Simulation summary

* SeTeV, 2D sheet, uniaxial strain of +1% parallel to the shortest primitive vector: DFT-PBEsol ionisation energy 5.32 eV
* SnSiGe2 in P-4m2, -0.75% biaxial strain in the (100) plane: GFN1-xTB (tight binding) average volume per atom 25.0 Å3/atom
* rhombohedral Al4InP5 in R3m, under uniaxial strain of -0.5% in the [0001] direction: DFT-PBE effective mass of electrons 0.34 m0
* monoclinic Al3GaN4 in Pm, (010) plane strained biaxially by +2%, remaining dimensions unchanged: PBE+D4 effective mass of electrons 0.26 m0
* monoclinic CoGe2Ni3Si2 in Pm: DFT-r2SCAN electronic density of states near the Fermi level (within about 0.2 eV) 0.281 states/eV per atom
* orthorhombic Co2Ge3Pt4 in Amm2, under biaxial strain of +0.5% in the (001) plane: MACE-MPA-0 (machine-learned potential) strain energy Es 0.417 meV atom⁻¹, average of the two in-plane principal stresses (tension taken as positive) 0.914 GPa
* trigonal Cl6Cs2CuSc in P-3m1: PBE+U calculated lowest direct band-gap energy E_dir 3.038 eV
* cubic H6LiSrTi in F-43m: WC maximum local spin moment 0.524 Bohr magnetons
* TaNb2Se6 in C2/m, +3% biaxial strain in the (001) plane: PBE+D3(BJ) maximum distance from Nb to its first-shell neighbors 2.705 angstrom, out-of-plane strain normal to (001) -1.540 %
* orthorhombic O6Pb2SnZr in Pmm2, under uniaxial strain of -0.75% in the [100] direction: mBJ hole conductivity effective mass (directional harmonic mean) 0.999 m0
* rhombohedral Cl2CsI in R-3m, [0001]–[1-100] shear strain: +4.5%: PBE+D3 strain energy Es 1.492 meV atom⁻¹, stress in shear 0.279 GPa
* NbMoN2 in P3m1: DFT-PBE electronic density of states near the Fermi level (within about 0.2 eV) 0.595 states/eV per atom, mean magnitude of the group velocity on the Fermi surface 3.172 10⁵ m/s
* cubic H6LiNaSi in F-43m, under uniaxial strain of -0.5% in the [111] direction: PBEsol+D3(BJ) strain energy Es 0.101 meV atom⁻¹, σ_uniaxial (tensile > 0) -0.297 GPa
* hexagonal HfN2Nb in P-6m2: PET-MAD-S 1.6 (machine-learned potential) modulus of rigidity (Hill average) 181.2 GPa, polycrystalline Young's modulus (Hill) 433.5 GPa, elastic tensor component C11 486.1 GPa, elastic tensor component C12 138.8 GPa, elastic tensor component C13 83.70 GPa, elastic tensor component C33 557.6 GPa
* SiO2 in C2221, -1.5% biaxial strain in the (100) plane: DFT-PBEsol average volume per atom 14.8 Å3/atom; vs experiment: unstrained SiO2 (C2221): volume = 15.08 Å³/atom (diffraction)
* hexagonal Li9Sn4 in P6_3/mmc: PET-MAD-S 1.6 (machine-learned potential) average volume per atom 18.9 Å3/atom